Calculated properties

LDA predicts that CrBr2 in P-3m1 (at 3 GPa) (remark: doubtful) has an enthalpy difference with respect to the C2/m structure of -0.480 meV atom⁻¹.
PBEsol gives elpasolite caesium silver antimony chloride (remark: without LO-TO splitting) a highest-frequency Γ mode without LO–TO splitting of 269 cm^-1. Measurements on it find a highest zone-centre phonon of 288 cm⁻¹ (powder, Raman).
PBEsol predicts that ordered Sn₀.₁₂₅Ge₀.₈₇₅ in #38 (-2% uniaxial strain along [100]) has a unit cell dimension a of 4.017 Å, a b-axis lattice constant of 8.220 Å, a lattice parameter c of 11.70 Å, a volumetric mass density of 5.393 g/cm³, a nearest-neighbor distance averaged over all atoms of 2.477 Å and a smallest first-neighbour distance of tin of 2.569 Å.
PBEsol predicts that HfZr3O8 in P-42m (remark: doubtful) has a hole effective mass (harmonic mean over directions) of 1.557 m_0.
PW91 gives ordered NdAl₀.₅Ga₀.₅O₃ in #148 (+3% biaxial strain in the (0001) plane) a total magnetic moment per atom of 0.60 μ_B/atom.
PBEsol gives MgFeGa4O8 in F-43m (at 9 GPa) a total magnetic moment per atom of 0.29 μ_B/atom.
PBEsol gives LaKO2 in R-3m (at 10 GPa) a unit cell dimension a of 3.593 Å, a lattice parameter c of 20.77 Å, a volumetric mass density of 4.505 g/cm³, a nearest-neighbor distance averaged over all atoms of 2.333 Å and an average distance from the K site to its 2 nearest neighbors of 2.321 Å. Experiment gives LaKO2 (α-NaFeO2 type, R-3m) at ambient pressure a = 3.7, c = 18.71 Å (X-ray powder diffraction) and a density of 4.68 g/cm³ (powder, directly measured, not X-ray density).
MACE-MPA-0 (machine-learned potential) predicts that HfSnSe₄ in #164 (remark: doubtful: it includes the strain energy of another functional's geometry) has a heat of formation of -0.82 eV atom⁻¹.
PBEsol0 predicts that TiSnS₄ in #164 (+2.4% biaxial strain in the (0001) plane, other dimensions held) has a calculated direct band gap of 1.828 eV.
PET-OMat-S (machine-learned potential) predicts that ordered TiSi₀.₇₅Ge₀.₂₅ in #10 (remark: without LO-TO splitting) has a highest-frequency Γ mode without LO–TO splitting of 373 cm^-1.
MACE-MPA-0 (machine-learned potential) gives PbSi₇C₈ in #156 (-3% uniaxial strain along [0001], other dimensions held) an E(ε) − E(0) of 14.97 meV atom⁻¹ and a uniaxial stress σ (positive in tension) of -14.14 GPa.
HSE06 predicts that Cu2Se in R-3m has a calculated direct band gap of 1.758 eV. When Cu2Se (α, Fm-3m) is measured, the band gap is 1.25 eV.